Simulation summary

Calculations on PtAl2 in Fm-3m with optB86b-vdW on r²SCAN geometries yield a formation energy of -0.88 eV per atom. Experiment gives it a formation enthalpy of -252 kJ/mol (quoted from the de Boer and Pretorius compilations). With optB86b-vdW on r²SCAN geometries, we obtain for titanium disilicide in Cmcm a formation energy of -0.57 eV per atom. When TiSi2 (Fddd) is measured, the formation enthalpy is -170.9 kJ/mol (powder, high-temperature calorimetry).